First-principles data

GGA-PBEsol predicts that the (11-20) surface plane of wurtzite GaAs (P6_3mc, No. 186) (8.0 Å film) has a valence band maximum below the vacuum level of 5.20 eV. Measurements on GaAs (F-43m) find an ionisation energy of 5.47 eV (vacuum-cleaved surface).
GGA-PBE predicts that the (0 1 0) surface plane of orthorhombic Mg2SnO4 (Pbam, No. 55) (9.8 Å film) has a valence band maximum below the vacuum level of 6.80 eV.
GGA-PBEsol gives the (100) surface of stishovite (SiO2) (P42/mnm) (10.5 Å film) a valence band maximum below the vacuum level of 8.59 eV. When SiO2 (amorphous) is measured, the ionisation energy is 9.4 eV.
PW91 gives the (1 0 0) surface plane of orthorhombic HgGeSe2 (Pmn2_1, No. 31) (9.8 Å film) a valence band maximum below the vacuum level of 5.26 eV.
PBE0@PBE gives the (11-20) surface of AlGaN2 (P3m1) (6.3 Å film) a valence band maximum below the vacuum level of 7.16 eV.
DFT-LDA gives the (0 0 1) surface plane of monoclinic HfO2 (5.2 Å film) a valence band maximum below the vacuum level of 7.48 eV.
GGA-PBEsol gives the (0 1 0) surface plane of orthorhombic Si2As2O (Cmc2_1, No. 36) (12.6 Å film) a valence band maximum below the vacuum level of 5.03 eV.
RPBE+D3 gives the (1 1 0) surface plane of cubic KBH4 (F-43m, No. 216) (7.1 Å film) a valence band maximum below the vacuum level of 6.29 eV.
TPSS predicts that the (0 0 1) surface plane of monoclinic TiGeO4 (P2_1/c, No. 14) (9.8 Å film) has a valence band maximum below the vacuum level of 6.82 eV.
rev-vdW-DF2 predicts that an isolated sheet of rhombohedral GeSb2Se2Te2 (R3m, No. 160) (1 layer) (remark: doubtful) has a valence band maximum below the vacuum level of 5.91 eV.
PBE+D3(BJ) gives an isolated sheet of monoclinic AlCl3 (C2/m, No. 12) (1 layer) a valence band maximum below the vacuum level of 7.91 eV.
GGA-PBE gives the (11-20) surface of GaAlNP (P3m1) (7.0 Å film) a valence band maximum below the vacuum level of 5.41 eV.
r2SCAN+D4 gives the (10-10) surface of wurtzite MgTe (P63mc) (4.0 Å film) a valence band maximum below the vacuum level of 6.07 eV.
GGA-PBE predicts that the (1 0 0) surface plane of orthorhombic CuInSe2 (Pmn2_1, No. 31) (8.3 Å film) has a valence band maximum below the vacuum level of 4.93 eV. Experiment gives CuInSe2 (I-42d) an ionisation energy of 5.65 eV (single crystal, (011) face, photoelectron spectroscopy).
GGA-PBE predicts that the (010) surface of Cs3OCl (Pnma) (6.7 Å film) has a valence band maximum below the vacuum level of 2.09 eV.
GGA-PBE predicts that the (1 0 0) surface plane of orthorhombic AlGa2PAs2 (Imm2, No. 44) (8.0 Å film) has a valence band maximum below the vacuum level of 5.21 eV.
HSE predicts that the (0 1 0) surface plane of monoclinic Sc2In3AlN6 (C2/m, No. 12) (14.4 Å film) has a valence band maximum below the vacuum level of 4.33 eV.
GGA-PBE predicts that the (10-10) surface plane of wurtzite BP (16.6 Å film) has a valence band maximum below the vacuum level of 4.92 eV.
PBE+D3(BJ) predicts that an isolated sheet of monoclinic In6Te3Se2S (Cm, No. 8) (2 layers) (remark: doubtful) has a valence band maximum below the vacuum level of 5.06 eV.
PBE+D3 gives the (0 1 0) surface plane of demicheleite-(I) (BiSI) (Pnma, No. 62) (4.2 Å film) a valence band maximum below the vacuum level of 6.07 eV. In experiments on BiSI (Pnma), the ionisation energy is 6.1 eV (approximate; BiOI contamination observed on sample surface).
r²SCAN predicts that the (11-20) surface of ScAlO3 (R-3) (7.5 Å film) has a valence band maximum below the vacuum level of 6.54 eV.
GGA-PBE gives an isolated sheet of Mo2WSeS5 (remark: doubtful) a valence band maximum below the vacuum level of 5.55 eV.
LAK predicts that a (110) film of NaCl (about 8 Å thick, with K for the outermost Na) has a valence band maximum below the vacuum level of 5.99 eV.
revPBE gives the (10-10) surface of wurtzite GaSb (P63mc) (7.6 Å film) a valence band maximum below the vacuum level of 4.33 eV. Measurements on GaSb (F-43m) find an ionisation energy of 4.8 eV (photoemission threshold).
GGA-PBE predicts that the (1 0 0) surface plane of tetragonal Sr2HfSnO6 (I4/m, No. 87) (11.5 Å film) has a valence band maximum below the vacuum level of 6.00 eV.
GGA-PBE predicts that the (0 1 0) surface plane of monoclinic AuLiTe4 (P2/c, No. 13) (8.8 Å film) has a valence band maximum below the vacuum level of 4.24 eV.
DFT-LDA gives the (0 1 0) surface plane of orthorhombic Ta2O5 (Pmmn, No. 59) (13.0 Å film) a valence band maximum below the vacuum level of 5.79 eV.
BLYP gives the (0001) surface plane of rhombohedral InCu3O2 (R-3m, No. 166) (13.0 Å film) a valence band maximum below the vacuum level of 4.14 eV.
r2SCAN+D3(BJ) predicts that an isolated sheet of 2H epsilon-GaSe (2 layers) has a valence band maximum below the vacuum level of 5.72 eV. In experiments on GaSe (P-6m2), the ionisation energy is 5.4 eV (ultraviolet photoemission in ultrahigh vacuum).
GGA-PBEsol predicts that the (11-20) surface plane of trigonal Zn2PI (P3m1, No. 156) (6.0 Å film) has a valence band maximum below the vacuum level of 5.59 eV.
GGA-PBEsol gives the (100) surface of Mg2SnSiN4 (I-4) (11.8 Å film) a valence band maximum below the vacuum level of 5.27 eV.
HSE predicts that the (1 0 0) surface plane of orthorhombic InGaSb2 (Pmn2_1, No. 31) (4.4 Å film) has a valence band maximum below the vacuum level of 5.42 eV.